First-principles data

- La2PdIrIn4 [Amm2]: SCAN (remark: doubtful: it includes the strain energy of another functional's geometry) E_mix (ref. LaIrIn2 and LaPdIn2, both Cmcm) 7.809 meV atom⁻¹
- InGa2Sn [Fm-3m]: DFT-PBEsol E_f 0.03 eV/atom
- tetragonal ordered AgIn0.5Ga0.5Se2 [I-42m]: r2SCANh calculated minimum vertical band gap 0.861 eV [measured: AgIn0.5Ga0.5Se2 (alloy, I-42d): band gap 1.4 eV (optical transmission edge)]
- Sr2PdCu [R3m]: optB88-vdW E_f -0.41 eV/atom
- cubic LiPRuZr [F-43m]: DFT (r2SCAN) average electron effective mass 3.36 m_e
- wurtzite indium phosphide: DFT-PBEsol Voigt–Reuss–Hill shear modulus 31.94 GPa, VRH Young's modulus 82.61 GPa, total energy per atom referenced to the zinc-blende (B3) structure 4.93 meV atom⁻¹, Poisson's ratio (Voigt–Reuss–Hill average) 0.293, HV (empirical estimate) 4.823 GPa [measured: InP (F-43m): shear modulus 33 GPa, Young's modulus 89 GPa, microindentation hardness 4.3 GPa (300 K); InP (zincblende, F-43m): Poisson's ratio 0.37 (single crystal, 300 K, stress and strain within (111) plane, derived from measured elastic constants, ultrasound velocity)]
- tetragonal Ga2GeMgN4 [I-42m], -1.5% uniaxial deformation along [001]: DFT-PBEsol mean atomic volume 11.5 Å³ per atom
- triclinic ordered SiSbTe2.5Se0.5 [P1]: r2SCAN+D3(BJ) mean nearest-neighbour distance of Se 2.280 Å
- AuInTe2 [I-42d]: MACE-MPA-0 (machine-learned potential) wavenumber of the lowest-lying optical phonon at the Brillouin zone centre (negative if imaginary) 21.42 cm^-1
- cubic ordered LiMg0.25Zn0.75As [P-43m]: hybrid DFT (HSE06) (remark: doubtful: it includes the strain energy of another functional's geometry) E_mix (ref. LiMgAs and LiZnAs, both F-43m) 9.025 meV atom⁻¹
- rhombohedral GaGdIr3Y [R3m], under an applied pressure of 8 GPa: DFT-PBEsol wavenumber of the lowest-lying optical phonon at the Brillouin zone centre (negative if imaginary) 56.07 cm^-1
- trigonal Al2BaH2 [P-3m1]: hybrid DFT (HSE06) (remark: without LO-TO splitting) highest optical phonon frequency at Γ 1466 cm^-1
- ZrAu [P4/nmm]: PET-OMAD-S (machine-learned potential) Voigt–Reuss–Hill shear modulus 56.78 GPa, VRH Young's modulus 148.9 GPa, C11 172.3 GPa, C12 121.3 GPa, C13 98.42 GPa, C33 201.1 GPa
- monoclinic MgPb2SnTe4 [C2/m]: DFT (LDA) (remark: doubtful: the gap is so narrow that the bands may be inverted) average electron effective mass 0.17 m_e
- LaNiGe2Si [I4mm]: MS0 mean density of states in a window of roughly ±0.2 eV centred on EF 0.235 states/eV per atom
- triclinic MoS4Se2Te2Zr3 [P1]: HSE06+D3(BJ) (remark: doubtful: it includes the strain energy of another functional's geometry) E_mix (ref. Mo2S2SeTe and Zr2S2SeTe, both Cm) 59.64 meV atom⁻¹
- tetragonal LiO4SbZn [I-4]: r2SCAN+rVV10 mean atomic volume 13.4 Å³ per atom
- rhombohedral HfPt2Se6 [R-3]: rVV10 mean atomic volume 23.8 Å³ per atom
- tetragonal MgSn2Y [P4/mmm], [001], [110] shear strain component = +0.75%: HISS calculated band gap 0.00 eV
- YAgTe2 [P212121]: hybrid DFT (HSE06) calculated band gap 1.31 eV
- Li3Tl [Fm-3m], +1% biaxial strain in the (111) plane: DFT-PBEsol (remark: without LO-TO splitting) highest optical phonon frequency at Γ 351 cm^-1
- MnAu4 [C2/m]: vdW-DF-C09 (remark: not the ground state) mean density of states in a window of roughly ±0.4 eV centred on EF 0.385 states/eV per atom, largest atomic spin magnetic moment 4.072 Bohr magnetons [measured: MnAu4 (I4/m): ordered moment 4.15 μB (for Mn)]
- orthorhombic ordered In0.2Al0.4Ga0.4As [Imm2]: DFT-PBEsol (remark: doubtful) average high-frequency dielectric constant 12.12, orientationally averaged refractive index in the long-wavelength limit 3.482
- monoclinic S4SeZr [P2/m]: vdW-DF3-opt2 (remark: doubtful) hole conductivity effective mass (directional harmonic mean) 0.206 m_e